Calculated properties

| Crystal | Symmetry | System | Method | Remark | Result | lab value |
|---|---|---|---|---|---|---|
| Zr3TiMoC5 | Cm | neutral Vac_C center (site 2 of 5), simulation box of 30 atoms | r²SCAN | - | mean outward shift of the defect site's first shell of neighbours 0.124 Å; largest shift of a host atom 0.166 Å | - |
| CoCu2Al2 | I4mm | - | HISS | - | magnetic moment 0.34 μB per atom | - |
| Y4AsTe3 | Cmmm | Ga_As center, substitution level 1/4 | HSE | - | density of states within about 0.4 eV of the Fermi level 0.348 states/eV per atom | - |
| Rb2CuCl2Br2 | Cmce | (110) surface plane, t_film = 9.8 Å | HSE | doubtful | calculated band gap 1.59 eV | bulk Rb2CuCl2Br2 (Cmce): optical gap = 1.88 eV (powder, called the band gap by the source) |
| CsMgInAs2 | C2/m | - | HSE | - | calculated smallest direct gap 1.361 eV | - |
| D03 Fe3Ga | - | Os_Fe center (next to 8 Fe), substitution level 1/24 | DFT-LDA | - | density of states within about 0.4 eV of the Fermi level 1.109 states/eV per atom; spin polarisation near the Fermi level -23.26 %; net spin moment of the cell 46.62 μB; largest spin moment on one atom 2.369 μB | - |
| Ti3TaC3 | Cmcm | - | r²SCAN | - | lattice constant a 8.712 Å; lattice constant b 8.630 Å; lattice constant c 4.327 Å; density 7.363 g/cm³; mean distance to the nearest neighbour 2.117 Å; mean distance from Ti to its 5 nearest neighbours 2.152 Å | - |
| PdAu6Sn | P-6m2 | - | r2SCAN+SOC | - | density of states within about 0.4 eV of the Fermi level 0.321 states/eV per atom | - |
| TiS | P63/mmc | - | r²SCAN | - | density of states within about 0.4 eV of the Fermi level 0.603 states/eV per atom | - |
| Pd7CuP2 | Fmmm | Fe_Pd center (12-fold site), substitution level 1/21 | GGA-PBEsol | doubtful: it relaxed to a cell whose proportions differ from the given one's by over 8% | substitution energy 0.98 eV | - |
| ZrPd2Zn2 | P4/mbm | (101) surface plane, t_film = 10.6 Å | r2SCAN+SOC | doubtful: it includes the strain energy of another functional's geometry | surface energy 1.56 J/m² | - |
| In6Al2P7Sb | R3m | - | r²SCAN | - | calculated gap between filled and empty levels 0.000 eV | - |
| SrGeN2 | P21/c | (001) surface plane, t_film = 13.1 Å | HSE | - | surface energy 1.24 J/m² | - |
| Tl2HgBr4 | C2/m | - | GGA-PBEsol | - | hole mass (harmonic mean over directions) 0.725 m_e; shear modulus (Hill average) 5.75 GPa; Young's modulus (Hill average) 15.17 GPa; Poisson's ratio (Hill average) 0.318; longitudinal speed of sound in a polycrystal 1.796 km/s | - |
| Zr2SSe2Te | Cm | sheet, 1 layer | r2SCAN+D3(BJ) | doubtful | ionization energy 5.31 eV | - |
| GdCuGa3 | I4mm | - | mBEEF | doubtful: it includes the strain energy of another functional's geometry | formation energy -0.56 eV per atom | - |
| Mg3V2O8 | Cmce | Se_Mg center (site 2 of 2), substitution level 1/6 | r²SCAN | - | calculated gap between filled and empty levels 1.131 eV | - |
| EuOBr | P4/nmm | (100) surface, 9.9 Å film | HSE | doubtful | calculated band gap 1.88 eV | - |
| WTiSi2C4 | P3m1 | - | HSE | doubtful: it includes the strain energy of another functional's geometry | formation energy 0.02 eV per atom | - |
| Sr2Pd4Zn5 | Fmmm | neutral Vac_Pd center, simulation box of 33 atoms | r2SCAN+SOC | - | density of states within about 0.4 eV of the Fermi level 0.358 states/eV per atom | - |
| Mg4La2AuAg | Amm2 | Sn_Mg center (next to 2 Ag, 1 Au, 5 La and 4 Mg), substitution level 1/16 | r²SCAN | - | lattice constant a 8.074 Å; lattice constant b 4.659 Å; lattice constant c 10.59 Å; mean distance from the doped site to its 12 nearest neighbours 3.297 Å; change in volume per atom -0.322 % | - |
| CaSe2O5 | C2/c | neutral Cu_i center, simulation box of 32 atoms | r²SCAN | - | calculated widest gap near the Fermi level 1.222 eV; calculated gap between filled and empty levels 1.222 eV | - |
| KAg3Te2 | C2/m | (110) surface plane, t_film = 8.6 Å | PBEsol+D3 | - | ionization energy 3.91 eV | - |
| post-perovskite MgGeO3 | Cmcm | (110) surface plane, t_film = 10.8 Å | DFT-LDA | - | ionization energy 6.42 eV | - |
| CaBiSbO4 | Cm | - | DFT-LDA | - | volume 15.7 Å³ per atom | - |
| Ba2SrPd | Immm | (010) surface, 9.1 Å film | r²SCAN | - | work function 2.28 eV | - |
| MnNi3 | P63/mmc | - | r²SCAN | - | density of states within about 0.4 eV of the Fermi level 0.683 states/eV per atom; spin polarisation near the Fermi level -46.59 %; largest spin moment on one atom 3.667 μB | MnNi3 (Pm-3m): ordered moment = 3.18 μB (powder, for Mn, ordered, W = 0.905, neutron diffraction) |
| SiBiTe3 | R-3 | freestanding sheet, 1L nanosheet | r2SCAN+D3(BJ) | - | cleavage energy 0.27 J/m² | - |
| FeIr2Rh | I-4m2 | - | PET-OMat-S (machine-learned potential) | - | elastic constant C44 233.1 GPa; Poisson's ratio (Hill average) 0.169; longitudinal speed of sound in a polycrystal 5.171 km/s; transverse speed of sound in a polycrystal 3.264 km/s; elastic Debye temperature 450.3 K | - |
| RbLiCrO4 | P63 | Hg_Li center, substitution level 1/6 | GGA-PBEsol | - | net spin moment of the cell 1 μB; largest spin moment on one atom 0.149 μB | - |
| Au2CuIn2Sn | P-4m2 | Pb_In center (4-fold site), substitution level 1/8 | HSE | doubtful: it includes the strain energy of another functional's geometry | substitution energy 0.46 eV | - |
| Li3OsO4 | C2/m | (010) surface, 5.8 Å film | HSE | not the ground state | calculated band gap 2.04 eV | - |